stannite Cu2CdGeSe4 in I-42m, No. 121, Fe on the Cu site, on 1 of 8 sublattice sites | PBEsol+U (remark: doubtful: the moment doesn't fit the electron count, so bands are partly filled on this k-mesh) | net spin magnetisation per cell: 3.378 Bohr magnetons | maximum local spin moment: 3.267 Bohr magnetons
GeS in P3m1, No. 156, 2D slab, 1 layer thick | DFT (LDA) (remark: doubtful) | IP: 6.7 eV; vs measured: GeS (orthorhombic (GeS-type, Pnma)): ionisation energy 5.7 eV (photoemission)
WMo2AlN4 in P3m1, No. 156 | MACE-MPA-0 (machine-learned potential) | ΔHf: -0.4 eV per atom
TiRuO3 in P2_1/m, No. 11, Pt on the Ti site, on 1 of 8 sublattice sites | DFT-PBEsol | net spin magnetisation per cell: 2 Bohr magnetons | maximum local spin moment: 0.754 Bohr magnetons
BaCaCoNaN in Imma, No. 74 | DFT-r2SCAN | ΔHf: -0.1 eV per atom
CdZn2Te3 in Cc, No. 9, Tl on the Cd site, on 1 of 6 sublattice sites | DFT-PBEsol | calculated maximum bandgap in the neighbourhood of the Fermi energy: 0.472 eV | calculated ε(lowest unoccupied) − ε(highest occupied): 0.000 eV
PbB2ZrO6 in R-3, No. 148, neutral missing B atom, simulation box of 30 atoms | DFT-r2SCAN | net spin magnetisation per cell: 1 Bohr magnetons | maximum local spin moment: 0.221 Bohr magnetons
In6Al2N5P3 in Cm, No. 8, neutral missing P atom (site 2 of 3), simulation box of 32 atoms | DFT-r2SCAN | DOS within ~0.4 eV of EF: 0.109 states/eV per atom
LiNi2IO6 in R3, No. 146, neutral missing Li atom, simulation box of 40 atoms | DFT-r2SCAN | average outward displacement of the defect's nearest neighbors: 0.076 angstrom | largest displacement magnitude among host-lattice atoms: 0.100 angstrom
FrCsMn2Br6 in P-6m2, No. 187 | DFT-HSE06 (remark: not the ground state) | calculated Eg: 3.6 eV
RuPtNi2Al4 in P4mm, No. 99, (110) surface, thickness t = 8.5 Å | DFT-HSE06 (remark: doubtful: it includes the strain energy of another functional's geometry) | γ_surf: 1.7 J/m^2
Hf2Ir in I4/mmm, No. 139, (100) surface, thickness t = 6.5 Å | DFT-PBEsol | electron work function: 3.7 eV
W2Mo2GeSi7 in Cm, No. 8 | DFT-r2SCAN | lattice constant a: 9.084 angstrom | unit cell dimension b: 9.110 angstrom | unit cell dimension c: 4.541 angstrom
TaMo3 in P-1, No. 2 | DFT-r2SCAN | lattice constant a: 3.186 angstrom | unit cell dimension b: 4.492 angstrom | unit cell dimension c: 9.429 angstrom
Sc2SiSe in Cmcm, No. 63 | DFT (LDA) (remark: doubtful: it includes the strain energy of another functional's geometry) | ΔHf: -1.3 eV per atom
Ru3Pd3Al4Ga2 in C2/m, No. 12 | DFT-r2SCAN | cell volume per atom: 14 Å³/atom
NaAg3S2 in Fd-3m, No. 227, Cu on the Ag site, on 1 of 12 sublattice sites | DFT-HSE06 | calculated maximum bandgap in the neighbourhood of the Fermi energy: 1.793 eV | calculated ε(lowest unoccupied) − ε(highest occupied): 1.793 eV
Ti3NbMn4 in Pmmm, No. 47, vanadium on the Ti site (14-fold site), on 1 of 12 sublattice sites | DFT-PBEsol | energy of substitution: 0.0 eV
HgS in Cmc2_1, No. 36 | DFT-r2SCAN | bulk modulus B0: 58 GPa; vs measured: HgS (P3221): bulk modulus 19.4 GPa (powder, high-pressure X-ray diffraction to 20 GPa)
9R Li in R-3m, No. 166, (0001) surface, thickness t = 7.4 Å | DFT-PBEsol | calculated Eg: 0.0 eV; vs measured: bulk Li (R-3m): band gap 0 eV (a metal, no gap)
YCo2P2 in P4/nmm, Ru substituting for Co (4-fold site), 1 in 16 | BEEF-vdW (remark: doubtful: it includes the strain energy of another functional's geometry) | energy of substitution: -0.1 eV
NbSn2PtTe2Se6 in P-1 | SCAN (remark: doubtful: it includes the strain energy of another functional's geometry) | alloy formation enthalpy from the P2/m parent compounds NbSn2PtTe8 and NbSn2PtSe8: 3.858 meV/atom
Ti12NiAl3 in P4/mmm, No. 123, Cd on the Al site (site 2 of 2), on 1 of 6 sublattice sites | OFR2 | DOS within ~0.4 eV of EF: 1.272 states/eV per atom
Ba4Sr2AlGaO2 in I4/mmm, No. 139 | HISS | cell volume per atom: 31 Å³/atom
Cs2PSe5 in P-1, neutral Cs vacancy (8-fold site), 32-atom cell, from the pure elements | DFT-HSE06 (remark: doubtful: it includes the strain energy of another functional's geometry) | formation enthalpy: 4.0 eV
HfSeH2 in R3m, No. 160, neutral missing H atom (site 2 of 2), 32-atom supercell, elemental reference states | BLYP (remark: doubtful: it includes the strain energy of another functional's geometry) | formation enthalpy: 0.2 eV
BaRhCu2 in R-3m, No. 166, (11-20) surface, thickness t = 4.3 Å | PET-OMAD-S (machine-learned potential) | γ_surf: 1.1 J/m^2
Pd8In in I4/mmm, No. 139, (110) surface, thickness t = 5.9 Å | DFT (LDA) | electron work function: 5.3 eV
ZrSn2S4Se2 in C2/m, No. 12, 2D slab, 1 layer thick | HISS | calculated Eg (direct): 2.252 eV | harmonic average of the effective mass of holes over crystal directions: 0.463 mₑ
Na2NiH4 in I4/mmm, Pd substituting for Ni, 1 in 9 | r²SCAN+rVV10 | DOS within ~0.4 eV of EF: 0.150 states/eV per atom
RbLiCdS2 in C2/m, No. 12, (010) surface, thickness t = 6.3 Å | DFT-r2SCAN | CBM depth below vacuum: 2.9 eV
HfV2Ga4 in I4/mmm, No. 139, (101) surface, thickness t = 16.0 Å | vdW-DF3-opt1 | DOS within ~0.2 eV of EF: 0.607 states/eV per atom